DFT results

## Fe3Co2Pd5 (space group C2/m, #12), (100) in-plane biaxial strain of +0.8%
DFT (PBE) results
cell parameter a: 13.61 Å
lattice parameter b: 3.824 Å
length of lattice vector c: 5.411 Å
mass density: 9.853 g/cm3
⟨dNN⟩: 2.652 Å
shortest bond length from Co to its first coordination sphere: 2.659 Å

## Cs2VF5 (space group Cmcm, #63)
PBE+U results
cell parameter a: 6.512 Å
lattice parameter b: 15.41 Å
length of lattice vector c: 7.042 Å

## triclinic CaGe2O5, +3% [010] uniaxial strain
DFT (PBE) results
cell parameter a: 5.449 Å
lattice parameter b: 5.763 Å
length of lattice vector c: 6.957 Å
mass density: 4.617 g/cm3
⟨dNN⟩: 1.865 Å
shortest bond length from O to its first coordination sphere: 1.779 Å
experiment: CaGe2O5 (P-1): c = 6.862 Å (powder X-ray diffraction, on the paper's own axes); unstrained CaGe2O5 (phase not stated): density = 4.86 g/cm³

## Sr2SnZrO6 (space group Amm2), at 2 GPa
DFT (PBE) results
cell parameter a: 8.207 Å
lattice parameter b: 5.851 Å
length of lattice vector c: 5.851 Å
mass density: 5.688 g/cm3
⟨dNN⟩: 2.216 Å
shortest bond length from Sr to its first coordination sphere: 2.875 Å

## Cd2SSe (space group I2_12_12_1, #24), (001) in-plane biaxial strain of -1%
r2SCAN meta-GGA results
cell parameter a: 5.950 Å
lattice parameter b: 5.951 Å
length of lattice vector c: 24.37 Å
mass density: 5.170 g/cm3
⟨dNN⟩: 2.572 Å
shortest bond length from S to its first coordination sphere: 2.547 Å

## ScAlO3 (space group R3c), -1.5% biaxial strain in the (0001) plane
DFT (PBEsol) results
cell parameter a: 4.994 Å
length of lattice vector c: 13.30 Å
mass density: 4.159 g/cm3
⟨dNN⟩: 1.897 Å
shortest bond length from Al to its first coordination sphere: 1.862 Å
longest Al–neighbour distance in the first coordination sphere: 1.956 Å
experiment: unstrained ScAlO3 (perovskite, Pnma): density = 4.28 g/cm³

## Ge2BiSbTe5 (space group R3m, #160), at a pressure of 6 GPa
rev-vdW-DF2 results
cell parameter a: 4.086 Å
length of lattice vector c: 51.38 Å
mass density: 7.469 g/cm3
⟨dNN⟩: 2.909 Å
shortest bond length from Ge to its first coordination sphere: 2.773 Å
longest Ge–neighbour distance in the first coordination sphere: 2.782 Å

## In3B4N7 (space group Cm, #8), at a pressure of 2 GPa
r2SCAN+rVV10 results
cell parameter a: 7.780 Å
lattice parameter b: 6.148 Å
length of lattice vector c: 7.745 Å
mass density: 5.005 g/cm3
⟨dNN⟩: 1.570 Å
average of the 3 shortest interatomic distances from the In site: 1.977 Å

## Si6C5Ge (space group P3m1, #156)
rev-vdW-DF2 results
cell parameter a: 3.060 Å
length of lattice vector c: 18.35 Å
mass density: 3.361 g/cm3
⟨dNN⟩: 1.934 Å

## Gd5Pd2Cd (space group I4/mcm, #140)
PBE+U results
cell parameter a: 7.975 Å
length of lattice vector c: 13.66 Å

## RhCo (space group R-3m)
DFT (PBEsol) results
cell parameter a: 2.607 Å
length of lattice vector c: 12.51 Å
mass density: 10.95 g/cm3
⟨dNN⟩: 2.572 Å
shortest bond length from Rh to its first coordination sphere: 2.572 Å
longest Rh–neighbour distance in the first coordination sphere: 2.607 Å

## Cd5HgS3Te3 (space group P3m1, #156), (11-20) in-plane biaxial strain of +2%
r2SCAN meta-GGA results
cell parameter a: 4.447 Å
length of lattice vector c: 22.08 Å
mass density: 5.570 g/cm3
⟨dNN⟩: 2.640 Å
shortest bond length from S to its first coordination sphere: 2.557 Å
longest S–neighbour distance in the first coordination sphere: 2.687 Å